Computed values

chalcopyrite SnZnAs<sub>2</sub> (I-42d, tetragonal), -0.5% biaxial strain in the (001) plane by HSE12s -> cell volume per atom 25.2 A^3/atom; vs lab value: unstrained SnZnAs2 (I-42d): volume 25.04 Å³/atom (diffraction)
B2 NiMn (Pm-3m) by LAK -> cell volume per atom 13.3 A^3/atom; vs lab value: volume 13.23 Å³/atom (diffraction)
Zn<sub>5</sub>S<sub>4</sub>Te (R3m, rhombohedral) by r²SCAN -> cell volume per atom 21.3 A^3/atom
HgRb<sub>2</sub>GeSe<sub>4</sub> (I-42m, tetragonal) by PBEsol+D3(BJ) -> directionally averaged hole effective mass (harmonic mean) 0.581 m₀
RbNa2Sc3Te6 (Cm) by GGA-PBEsol (remark: without LO-TO splitting) -> highest-frequency Γ mode without LO–TO splitting 246 1/cm
PbCs<sub>2</sub>Cl<sub>5</sub>Br (I4mm, tetragonal) by PET-OMat-S+D3(BJ) (machine-learned potential) (remark: without LO-TO splitting) -> highest-frequency Γ mode without LO–TO splitting 250 1/cm
CoYLa (Immm, orthorhombic), at 2 GPa by GGA-PBEsol (remark: without LO-TO splitting) -> highest-frequency Γ mode without LO–TO splitting 195 1/cm
SnBa<sub>2</sub>GeO<sub>6</sub> (P2<sub>1</sub>, monoclinic) by HSE -> cell volume per atom 17.8 A^3/atom
Nb<sub>2</sub>ZrN<sub>3</sub> (P-6m2, hexagonal) by r²SCAN+SOC -> D(E) averaged from about 0.4 eV below to about 0.4 eV above E<sub>F</sub> 0.295 states/eV per atom
Mg<sub>2</sub>C<sub>3</sub> (C2/m, monoclinic), +3.6% uniaxial strain along [001], other dimensions held by HSE -> lowest zone-center optical phonon frequency (negative if imaginary) 233.0 1/cm
ZrAlNaO<sub>4</sub> (I-4, tetragonal) by r²SCAN+rVV10 (remark: doubtful: it includes the strain energy of another functional's geometry) -> enthalpy of formation -3.09 eV per atom
GaCuSe<sub>2</sub> (R-3m, rhombohedral) by HSE -> calculated smallest valence-to-conduction band gap at the same k-point 1.456 eV; vs lab value: GaCuSe2 (I-42d): band gap 1.7 eV (experimental value quoted from Samanta)
CaSiSeO<sub>6</sub> (P312, trigonal), on the lattice of CaGeSeO6 by r²SCAN (remark: without LO-TO splitting) -> highest-frequency Γ mode without LO–TO splitting 758 1/cm
TiZrBa<sub>2</sub>O<sub>6</sub> (Fm-3m, cubic), +0.75% uniaxial strain along [111] by rigid-ion Morse (force field) -> E<sub>strained</sub> − E<sub>unstrained</sub> 0.623 meV/atom, uniaxial stress (tension positive) 1.945 GPa
BiIn<sub>2</sub>LaTe<sub>4</sub> (P2/m, monoclinic), +1.2% biaxial strain in the (001) plane by SevenNet-l3i5 (machine-learned potential) (remark: without LO-TO splitting) -> highest-frequency Γ mode without LO–TO splitting 108 1/cm
AlWNbTi (P4mm, tetragonal), at 7.5 GPa by HISS+SOC -> cell volume per atom 15.7 A^3/atom